{"compound": "MgO₄Sc₂", "space_group": "I4/mmm, No. 139", "method": "rSCAN", "remark": "doubtful: it includes the strain energy of another functional's geometry", "formation enthalpy [eV atom⁻¹]": -3.19}
{"compound": "O₆Pb₂SnTi", "space_group": "P4/mmm, No. 123", "system": "external pressure of 6 GPa", "method": "PBEsol", "volumetric change [%]": -3.134}
{"compound": "CaZnMnO4", "space_group": "I4mm", "method": "SevenNet-l3i5 (machine-learned potential)", "frequency of the highest optical mode at Γ in the computed cell [1/cm]": 764.0}
{"compound": "CoAuCuIn", "space_group": "F-43m", "method": "LDA", "DOS near E_F (about ±0.2 eV) [states/eV per atom]": 0.669, "mean carrier speed at the Fermi energy [10⁵ m/s]": 4.555, "highest spin moment of any atom [μB]": 0.489}
{"compound": "O₅Ta₂", "space_group": "I4/mmm, No. 139", "system": "external pressure of 20 GPa", "method": "PBEsol", "calculated minimum direct band gap [eV]": 1.817, "measured": "O5Ta2 (Amm2) at ambient pressure: band gap 4.0 eV (powder, diffuse reflectance)"}
{"compound": "HfTaTi2Si4", "space_group": "Pmmm", "method": "PET-OMAD-S (machine-learned potential)", "G_H [GPa]": 42.12, "Young's modulus (Voigt–Reuss–Hill average) [GPa]": 115.0, "VRH Poisson's ratio": 0.365, "longitudinal sound speed in the polycrystalline material [km s⁻¹]": 5.075, "S-wave velocity of the polycrystalline material [km s⁻¹]": 2.340, "Debye temperature from elastic wave velocities [K]": 316.1}
{"compound": "Sn2HfTiO6", "space_group": "I4mm", "system": "at 12 GPa", "method": "PBEsol", "calculated minimum direct band gap [eV]": 1.856}
{"compound": "ReS₂Se₂Sn", "system": "two-dimensional structure", "method": "WC", "remark": "doubtful", "work function Φ [eV]": 5.19}
{"compound": "PbZrO3", "space_group": "P4mm", "system": "+3.6% biaxial strain in the (100) plane, other dimensions held", "method": "PBEsol", "remark": "doubtful", "direction-averaged hole mass m_h (harmonic mean) [m_0]": 0.617}
{"compound": "Al₆Co₂NiRu₃", "space_group": "Cmmm, No. 65", "method": "r2SCAN", "ρ_calc [g/cc]": 7.142, "mean nearest-neighbour (NN) spacing [Å]": 2.513, "unit-cell edge length a [Å]": 4.148, "lattice parameter b [Å]": 12.45, "unit-cell edge length c [Å]": 5.778, "mean distance d_avg of the 14 nearest atoms from the Co site [Å]": 2.686}
{"compound": "orthorhombic Ge₂Mo", "method": "SevenNet-l3i5 (machine-learned potential)", "formation enthalpy [eV atom⁻¹]": -0.18}
{"compound": "SeTeW", "system": "two-dimensional structure, both in-plane lattice constants changed by +2.4%", "method": "LDA", "calculated minimum direct band gap [eV]": 1.019}